Q: What does PBEsol give for TaRuSr$_2$O$_6$ [P4/mmm] (remark: doubtful)?
A: The spin polarization near the Fermi level is -31.39 %.

Task: estimate the PBE result for NiAu [R-3m] (-1% biaxial strain in the (0001) plane).
Answer: strain component in the direction normal to (0001) 0.939 %

Task: estimate the AM05 result for spinel Ti$_2$LiO$_4$.
Answer: calculated band gap 0.0 eV

Task: estimate the AM05 result for Fe$_5$B$_2$Si [I4/mcm].
Answer: net spin moment 1.1 μB/atom
In experiments on Fe5B2Si (I4/mcm), the saturation moment per atom is 1.133 μB (tetragonal Cr5B3 type, ceramic, 5 K, SQUID magnetometry).

Q: What does HSEsol give for NiFeH$_4$ [Cmmm]?
A: The calculated band gap is 0.0 eV.

Q: What does PBE give for hafnium zirconate (HfZrO$_4$) [P2$_1$/c]?
A: The total energy with respect to the Pc structure is 22.85 meV atom⁻¹.

Task: estimate the GFN1-xTB (tight binding) result for Al$_2$Ga$_3$As$_5$ [R3m].
Answer: average volume per atom 23 Å³/atom

Task: estimate the PBEsol result for Ti$_2$S$_3$O [Amm2] (-1.6% uniaxial strain along [010]).
Answer: average volume per atom 16 Å³/atom

Q: What does rev-vdW-DF2 give for Pt$_5$S$_7$Se$_3$ [P3m1] (+1.6% uniaxial strain along [1-100])?
A: The lattice parameter a is 3.677 Å, the c-axis length is 24.52 Å, the crystal density is 8.396 g/cm3, the average nearest-neighbour interatomic distance is 2.443 Å, the minimum first-shell distance around S is 2.417 Å and the longest S bond length in the first coordination shell is 2.441 Å.

Q: What does PBE give for a free-standing 2D crystal of BiSbS$_3$ (+1.6% biaxial strain in its plane)?
A: The CBM depth below vacuum is 5.1 eV.

Task: estimate the rigid-ion Morse (force field) result for tetragonal Nd2NiO4 [I4/mmm].
Answer: average volume per atom 14 Å³/atom
When Nd2NiO4 (I4/mmm) is measured, the volume is 12.96 Å³/atom (diffraction).

Task: estimate the SevenNet-l3i5 (machine-learned potential) result for In$_2$Cu$_3$ScO$_6$ [C2/m] (+0.5% uniaxial strain along [010]).
Answer: strain energy 0.125 meV atom⁻¹ and axial stress under uniaxial loading (tensile positive) 0.574 GPa